{"formula": "tetragonal Mo10CuAgAl4", "sg": "I-42m, No. 121", "xc": "PBEsol", "volume [Å^3/atom]": 14.9}
{"formula": "orthorhombic ZrS3", "sg": "Cmcm, No. 63", "case": "+1.5% strain applied along the [001] axis", "measured": "unstrained ZrS3 (P21/m): hole mass 0.49 m_e (along a, nano-ARPES)", "xc": "rev-vdW-DF2", "orientationally averaged effective hole mass (harmonic average) [mₑ]": 1.872, "energy relative to the unstrained structure [meV atom⁻¹]": 1.901, "uniaxial stress (tension positive) [GPa]": 1.988}
{"formula": "tetragonal Hf2Sn", "sg": "I4/mmm, No. 139", "case": "+3% equibiaxial strain in (001), other strain components zero", "xc": "r²SCAN+SOC", "remark": "doubtful: the average over energy may be far from the value at the Fermi level itself, and can even change the other way", "density of states within about 0.2 eV of the Fermi energy [states/eV per atom]": 0.497}
{"formula": "cubic PbTiO3", "xc": "HSE06", "computed bandgap [eV]": 2.72}
{"formula": "tetragonal Pb3Sc2O6", "sg": "I4/mmm, No. 139", "xc": "PBEsol", "frequency of the lowest Γ-point optical mode (negative values denote imaginary frequencies) [1/cm]": -87.04}
{"formula": "Sr5Ga5Si", "sg": "P-6m2", "xc": "vdW-DF", "density of states within about 0.4 eV of the Fermi energy [states/eV per atom]": 0.360}
{"formula": "trigonal Hf3SSeTe4", "sg": "P3m1, No. 156", "xc": "r²SCAN+D3(BJ)", "E_form [eV per atom]": -1.22}
{"formula": "tetragonal Ac2HfN2Se2", "sg": "I4/mmm, No. 139", "xc": "PBEsol", "remark": "doubtful", "orientationally averaged electronic relative permittivity εr,∞": 9.407, "long-wavelength index of refraction (isotropic average)": 3.067}
{"formula": "monoclinic La2YIn3S6", "sg": "C2/m, No. 12", "xc": "MVS", "computed direct gap Eg,dir [eV]": 1.758}
{"formula": "monoclinic Mg2HfZrN4", "sg": "P2/m, No. 10", "case": "+2% equibiaxial strain in (001), other strain components zero", "xc": "PET-OMAD-S+D3(BJ) (machine-learned potential)", "energy relative to the unstrained structure [meV atom⁻¹]": 12.68, "average in-plane stress (tensile positive) [GPa]": 9.016}
{"formula": "A15 Zr3Au", "sg": "Pm-3n", "case": "+1.5% biaxial strain in the (111) plane", "xc": "r2SCAN", "density of states within about 0.2 eV of the Fermi energy [states/eV per atom]": 0.966, "average in-plane stress (tensile positive) [GPa]": 2.250}
{"formula": "monoclinic Ba2GeSe4", "sg": "P21/m, No. 11", "xc": "WC", "computed bandgap [eV]": 1.57}
{"formula": "Ti2Nb3MoC4", "sg": "P3m1", "xc": "rMS-RPBEl", "volume [Å^3/atom]": 12.8}
{"formula": "cubic LaZn2In", "sg": "Fm-3m, No. 225", "xc": "r2SCAN", "volume [Å^3/atom]": 22.0}
{"formula": "tetragonal WNi8", "sg": "I4/mmm, No. 139", "case": "+2.4% strain applied along the [100] axis", "xc": "HSE06", "volume [Å^3/atom]": 11.0}
{"formula": "monoclinic CoAgCu2", "sg": "P2/m, No. 10", "xc": "LDA", "density of states within about 0.2 eV of the Fermi energy [states/eV per atom]": 0.785, "average band velocity magnitude at EF [10⁵ m/s]": 3.217, "near-EF spin polarization [%]": -57.82, "largest on-site spin moment [Bohr magnetons]": 1.332}